Simulation summary

Crystal; Symmetry; System; Method; Remark; Result; measured
SrAlGeH; P3m1; +2% biaxial strain in the (10-10) plane; LDA; -; lowest optical phonon at the zone centre (negative if imaginary) 118.6 cm⁻¹; -
rhombohedral Li₆UO₆; R3̄m; +3% biaxial strain in the (0001) plane, other dimensions held; GGA-PBEsol; -; "lowest optical phonon at the zone centre (negative if imaginary) 75.97 cm⁻¹; mean electronic relative permittivity 3.178; long-wavelength refractive index (mean over directions) 1.783; birefringence (extraordinary less ordinary index) -0.078"; -
tetragonal HfPd₂In; P4/mmm; -; GGA-PBEsol; -; lowest optical phonon at the zone centre (negative if imaginary) 88.21 cm⁻¹; -
LiTiRhGe; F-43m; -; PET-OMAD-S (machine-learned potential); -; lowest optical phonon at the zone centre (negative if imaginary) 193.2 cm⁻¹; -
triclinic C₂₀H₁₈F₂N₂O₄; P1̄; at 0.5 GPa; PET-OMat-S+D3(BJ) (machine-learned potential); doubtful; lowest optical phonon at the zone centre (negative if imaginary) 48.13 cm⁻¹; -
monoclinic FeCo₃Au₃; Cm; -; MACE-MPA-0 (machine-learned potential); -; lowest optical phonon at the zone centre (negative if imaginary) 62.35 cm⁻¹; -
monoclinic C₄H₁₀Se; P2₁; at 1 GPa; r²SCAN+D3(BJ); -; lowest optical phonon at the zone centre (negative if imaginary) 38.92 cm⁻¹; -
Cs2SiF6; Fm-3m; -; r²SCAN; -; "lowest optical phonon at the zone centre (negative if imaginary) 65.84 cm⁻¹; mean electronic relative permittivity 1.967; long-wavelength refractive index (mean over directions) 1.403; birefringence (extraordinary less ordinary index) 0.000"; refractive index = 1.39 (at 589.3 nm)
orthorhombic Ti₂N₂BrI; Pmm2; -; PET-OMAD-S+D3(BJ) (machine-learned potential); -; lowest optical phonon at the zone centre (negative if imaginary) 66.89 cm⁻¹; -
tetragonal Y₅OSe₄; I4/m; -; MACE-MPA-0 (machine-learned potential); -; lowest optical phonon at the zone centre (negative if imaginary) -164.7 cm⁻¹; -
orthorhombic SrCaSn₂O₆; Pmn2₁; -; SevenNet-0 (machine-learned potential); -; lowest optical phonon at the zone centre (negative if imaginary) 87.97 cm⁻¹; -
rhombohedral Rh₃Cu₂; R3̄m; -; GGA-PBEsol; -; lowest optical phonon at the zone centre (negative if imaginary) 84.96 cm⁻¹; -
TiTa4Mo; F-43m; -; HSE06; -; lowest optical phonon at the zone centre (negative if imaginary) -58.18 cm⁻¹; -
tetragonal ScMn₂Al₄; I4/mmm; -; MACE-MPA-0 (machine-learned potential); -; lowest optical phonon at the zone centre (negative if imaginary) 151.2 cm⁻¹; -
tetragonal Ba₂GaTaO₆; I4/mmm; on the lattice of Sr2GaTaO6; GGA-PBEsol; -; "lowest optical phonon at the zone centre (negative if imaginary) 138.6 cm⁻¹; mean electronic relative permittivity 4.871; long-wavelength refractive index (mean over directions) 2.207; birefringence (extraordinary less ordinary index) 0.002"; -
orthorhombic PtSbSe; Pmn2₁; -; LDA; -; lowest optical phonon at the zone centre (negative if imaginary) 69.20 cm⁻¹; -
tetragonal In₅Sn₃; P4/mmm; -; PET-OMAD-S (machine-learned potential); doubtful: it relaxed to a cell whose proportions differ from the given one's by over 8%; lowest optical phonon at the zone centre (negative if imaginary) 25.57 cm⁻¹; -
tetragonal Ba₂NbO₄; I4/mmm; -; SevenNet-0 (machine-learned potential); -; lowest optical phonon at the zone centre (negative if imaginary) 74.77 cm⁻¹; -
tetragonal FeRh₂Ga₃; P4/mmm; -; PET-OMat-S (machine-learned potential); -; lowest optical phonon at the zone centre (negative if imaginary) 85.84 cm⁻¹; -
triclinic C₃₆H₃₀N₄; P1̄; -; PET-MAD-S 1.6+D3(BJ) (machine-learned potential); doubtful: the cell isn't fully relaxed; lowest optical phonon at the zone centre (negative if imaginary) 43.08 cm⁻¹; -
Hf2OsSi2; C2/m; -; PET-OMat-S (machine-learned potential); -; lowest optical phonon at the zone centre (negative if imaginary) 89.29 cm⁻¹; -
tetragonal Hf₂Co; I4/mcm; -; GGA-PBEsol; -; lowest optical phonon at the zone centre (negative if imaginary) 72.07 cm⁻¹; -
rhombohedral CAl₄F₆O; R3m; -; rVV10; -; lowest optical phonon at the zone centre (negative if imaginary) -144.5 cm⁻¹; -
PuRu; Pm-3m; +2.4% uniaxial strain along [110]; GGA-PBEsol; doubtful; lowest optical phonon at the zone centre (negative if imaginary) 116.6 cm⁻¹; -